{"formula": "CsCl-type RuAl", "case": "+1.6% uniaxial strain along [001]", "xc": "GGA-PBE", "volume [Å³ per atom]": 13.7, "measured": "unstrained RuAl (Pm-3m): volume 13.39 Å³/atom (diffraction)"}
{"formula": "MoCr2Si6", "sg": "C222", "case": "-2.4% biaxial strain in the (001) plane", "xc": "PET-OMAD-S+D3(BJ) (machine-learned potential)", "volume [Å³ per atom]": 11.4}
{"formula": "TeO2", "sg": "P42/mnm", "xc": "PET-OMat-S (machine-learned potential)", "volume [Å³ per atom]": 14.8, "measured": "volume 14.50 Å³/atom (diffraction)"}
{"formula": "Ni3GeSi2", "sg": "Pmm2", "case": "+2% biaxial strain in the (001) plane", "xc": "MACE-MPA-0 (machine-learned potential)", "volume [Å³ per atom]": 12.4}
{"formula": "MgHg3S2Se2", "sg": "P3m1", "xc": "LDA", "volume [Å³ per atom]": 25.9}
{"formula": "Ga7AlN8", "sg": "P3m1", "case": "-1% biaxial strain in the (0001) plane", "xc": "GGA-PBEsol", "volume [Å³ per atom]": 11.1}
{"formula": "AuSb2", "sg": "Fm-3m", "xc": "r2SCAN+D4", "volume [Å³ per atom]": 26.3, "measured": "volume 24.57 Å³/atom (diffraction)"}
{"formula": "Cs2PbSnBr6", "sg": "P4/mmm", "case": "+3.6% uniaxial strain along [100]", "xc": "CHGNet 0.3.0 (machine-learned potential)", "volume [Å³ per atom]": 43.4}
{"formula": "CdZnTe2", "sg": "P3m1", "case": "at 6 GPa", "xc": "bond-order (force field)", "volume [Å³ per atom]": 27.5}
{"formula": "TiMoRu2N2", "sg": "P4mm", "xc": "PET-OMat-S (machine-learned potential)", "volume [Å³ per atom]": 12.0}
{"formula": "MgZnSn2O6", "sg": "R3", "case": "at 2 GPa", "xc": "GGA-PBEsol", "volume [Å³ per atom]": 11.3}
{"formula": "B2 FeAl", "case": "+2.4% biaxial strain in the (001) plane", "xc": "GGA-PBEsol", "volume [Å³ per atom]": 11.8, "measured": "unstrained FeAl (Pm-3m): volume 12.32 Å³/atom (diffraction)"}
{"formula": "cubic CaZrO3", "sg": "Pm-3m", "xc": "revPBE", "volume [Å³ per atom]": 14.3, "measured": "volume 12.99 Å³/atom (diffraction)"}
{"formula": "Cd2ZnSe3", "sg": "I-4m2", "xc": "RPBE", "volume [Å³ per atom]": 28.6}
{"formula": "Hf3NiSi4", "sg": "Pm", "xc": "PET-OMat-S (machine-learned potential)", "volume [Å³ per atom]": 16.3}
{"formula": "rock-salt CdTe", "sg": "Fm-3m", "case": "-2.25% uniaxial strain along [110]", "xc": "r²SCAN", "volume [Å³ per atom]": 27.9, "measured": "unstrained CdTe (F-43m): volume 34.01 Å³/atom (diffraction)"}
{"formula": "GeSi2O6", "sg": "C2", "case": "-0.8% biaxial strain in the (100) plane", "xc": "rigid-ion Morse (force field)", "volume [Å³ per atom]": 13.6}
{"formula": "NbPtSe4", "sg": "P2/m", "case": "at 4 GPa", "xc": "PBE+D3(BJ)", "volume [Å³ per atom]": 19.8}
{"formula": "W6Ir5Pt", "sg": "Pmm2", "case": "at 5 GPa", "xc": "GGA-PBE", "volume [Å³ per atom]": 14.9}
{"formula": "B1 AgF", "xc": "PBE+D4", "volume [Å³ per atom]": 15.3, "measured": "volume 14.89 Å³/atom (diffraction)"}
{"formula": "SiGe2N4", "sg": "I-42d", "case": "-0.5% biaxial strain in the (001) plane", "xc": "PET-OMat-S (machine-learned potential)", "volume [Å³ per atom]": 10.9}
{"formula": "Mo2SSe2Te", "sg": "P3m1", "case": "+1% biaxial strain in the (0001) plane", "xc": "LDA", "volume [Å³ per atom]": 20.4}
{"formula": "CsRb3Au4", "sg": "P4/mmm", "case": "P4/mmm order with 50% unlike pairs", "xc": "r²SCAN", "volume [Å³ per atom]": 35.7}
{"formula": "NiFe", "sg": "R-3m", "xc": "GGA-PBE", "volume [Å³ per atom]": 11.3, "measured": "NiFe (P4/mmm): volume 11.49 Å³/atom (diffraction)"}
{"formula": "Lu2TaNbO8", "sg": "Immm", "case": "+2.4% uniaxial strain along [001]", "xc": "GGA-PBEsol", "volume [Å³ per atom]": 13.0}
{"formula": "MgZnO2", "sg": "Pm", "xc": "MACE-MPA-0+D3(BJ) (machine-learned potential)", "volume [Å³ per atom]": 12.0}
{"formula": "HgZnPI", "sg": "Pmm2", "case": "+1% biaxial strain in the (001) plane", "xc": "LDA", "volume [Å³ per atom]": 27.2}
{"formula": "Cr3MoO12", "sg": "I4mm", "case": "at 6 GPa", "xc": "vdW-DF-cx", "remark": "doubtful", "volume [Å³ per atom]": 12.4}
{"formula": "Hf2ZrTi3N6", "sg": "Cm", "case": "-2% biaxial strain in the (001) plane", "xc": "MACE-MPA-0 (machine-learned potential)", "volume [Å³ per atom]": 10.6}
{"formula": "HfZr5N6", "sg": "P-6m2", "xc": "PET-OMat-S (machine-learned potential)", "volume [Å³ per atom]": 12.1}
{"formula": "zinc-blende BeSe", "xc": "GGA-PBE", "volume [Å³ per atom]": 17.3}
{"formula": "Nb4CO3", "sg": "Pmmm", "xc": "GGA-PBEsol", "volume [Å³ per atom]": 10.9}